Calculated properties

KVCl₆ (R3̄, No. 148) by PET-OMAD-S (machine-learned potential) => VRH shear modulus G 5.33 GPa, Hill Young's modulus E_H 13.93 GPa, elastic stiffness coefficient c11 16.05 GPa, elastic stiffness coefficient c12 7.15 GPa, elastic stiffness coefficient c13 9.47 GPa, elastic stiffness coefficient c33 29.57 GPa
CuO (Fm3̄m, No. 225) by DFT (LDA) => density of states within about 0.4 eV of the Fermi energy 0.710 states/eV per atom
ordered GeS₀.₅Se₀.₅Te (Imm2, No. 44) by DFT-PBEsol (remark: without LO-TO splitting) => top zone-centre optical mode 243 cm^-1
MgCo₂Al₃ (P4/mmm, No. 123), in the MgRu₂Al₃ lattice by PBEsol+DMFT => largest screened d-shell local moment in the paramagnetic phase 0.365 Bohr magnetons, maximum equal-time d-shell moment 1.374 Bohr magnetons, quasiparticle mass enhancement 1.703
FeCr₂S₄ (C2/m, No. 12), under an applied pressure of 6 GPa by DFT-r2SCAN (remark: without LO-TO splitting) => top zone-centre optical mode 464 cm^-1; vs measured: FeCr2S4 (cubic spinel, Fd-3m) at ambient pressure: highest zone-centre phonon 380 cm⁻¹ (single crystal, FIR reflectivity)
YAgSn₂S₄ (P2/m, No. 10) by DFT-r2SCAN (remark: doubtful) => electron effective mass 0.37 m_0
ordered Mg₀.₅Zn₀.₅S₀.₅Se₀.₅ (Pmm2, No. 25), under an applied pressure of 1 GPa by DFT-PBEsol => volume 22.1 Å³ per atom
ZrCoNiZn (F4̄3m, No. 216), +0.5% [111] uniaxial strain by DFT (LDA) => computed band-gap energy 0.00 eV
LaNiGe (I4₁md, No. 109) by DFT-HSE06 => density of states within about 0.2 eV of the Fermi energy 0.533 states/eV per atom
NiRu₂ (P3̄m1, No. 164) by RPA@r2SCAN => ΔE_f 0.14 eV/atom
ordered In₀.₅Ga₀.₃₇₅Al₀.₁₂₅Sb (P4̄m2, No. 115) by DFT-r2SCAN => volume 32.0 Å³ per atom
PdSi (P4/nmm, No. 129) by AM05 (remark: without LO-TO splitting) => top zone-centre optical mode 359 cm^-1
MoSi2-type Zr₂Pd (I4/mmm, No. 139) by DFT-HSE06 => volume 20.0 Å³ per atom; vs measured: volume 19.87 Å³/atom (diffraction)
SrNb₂O₆ (P3̄1m, No. 162) by DFT-PBEsol => elastic stiffness coefficient c44 36.92 GPa, maximum zone-centre phonon frequency ω_max of the modelled cell 730.6 cm^-1, polycrystalline Poisson's ratio ν (Hill average) 0.316, longitudinal sound speed in the polycrystalline material 5.718 km s⁻¹, transverse elastic wave velocity in the polycrystal 2.968 km s⁻¹, Debye characteristic temperature from elastic data 408.4 K
anti-Ruddlesden-Popper Ca₄P₂O by PET-OMAD-S (machine-learned potential) => bulk modulus 64 GPa
antifluorite Rb₂Se by DFT-r2SCAN => volume 43.5 Å³ per atom; vs measured: volume 42.97 Å³/atom (diffraction)
ordered Mg₂Ta₀.₅Nb₀.₅N₃ (Cm, No. 8), biaxially strained by +1.6% in the (100) plane by optB88-vdW => computed lowest direct band-gap energy E_dir 2.954 eV
As₄O₂Se₃S (P1, No. 1) by rVV10 => volume 22.1 Å³ per atom
LuSbSe (I4/mmm, No. 139) by DFT-HSE06 => volume 24.4 Å³ per atom
L12 NbIr₃, +3% [111] uniaxial strain by DFT-PBEsol => volume 14.9 Å³ per atom; vs measured: unstrained NbIr3 (Pm-3m): volume 14.72 Å³/atom (diffraction)
BaHgZn₂Ga (Imm2, No. 44), under an applied pressure of 2 GPa by vdW-DF3-opt1 => computed band-gap energy 0.00 eV
paramontroseite VO₂ (Pnma, No. 62), biaxially strained by +2.4% in the (010) plane by DFT-PBEsol (remark: without LO-TO splitting) => top zone-centre optical mode 622 cm^-1; vs measured: unstrained VO2 (low-temperature phase, P21/c): highest zone-centre phonon 710 cm⁻¹ (infrared-active, E perpendicular to a_m, infrared spectroscopy)
VGe₂ (I4/mmm, No. 139) by DFT (LDA) (remark: without LO-TO splitting) => top zone-centre optical mode 252 cm^-1
Hf₂TaZr₃N₆ (R32, No. 155) by r2SCAN-L (remark: doubtful: it includes the strain energy of another functional's geometry) => ΔE_f -1.73 eV/atom
Li₇O₂Cl₃ (I4/mmm, No. 139) by WC => electron effective mass 0.50 m_0
Ga₂Al₂N₃P (Cmm2, No. 35) by PBEsol on HSE06 bands + SOC => spherically averaged electron mobility μ_n (300 K) 875.5 cm2/V·s, mean mobility of electrons parallel to the strained plane at T = 300 K 908.4 cm2/V·s, out-of-plane electron mobility at 300 K under in-plane strain 809.5 cm2/V·s, one-third of the trace of the hole mobility tensor at 300 K 116.4 cm2/V·s, 300 K average hole mobility in the plane of the applied strain 132.2 cm2/V·s, mobility of holes along the normal to the strained plane at T = 300 K 84.77 cm2/V·s
Y₂PdGe (Amm2, No. 38) by DFT-HSE06 (remark: without LO-TO splitting) => top zone-centre optical mode 193 cm^-1
LaCu2Ga3 (P6/mmm), -0.8% biaxial strain in the (10-10) plane by DFT-r2SCAN => volume 17.1 Å³ per atom
V₂Ni (Fmmm, No. 69) by DFT-HSE06 (remark: without LO-TO splitting) => top zone-centre optical mode 312 cm^-1
Co4Ti3Mn (Im-3m) by r2SCAN+rVV10 => ΔE_f -0.42 eV/atom
PbGe2Si2 (Imm2) by r2SCAN-L => ΔE_f 0.22 eV/atom
Ca3Al2Se6 (R3) by HSE12s => computed lowest direct band-gap energy E_dir 2.488 eV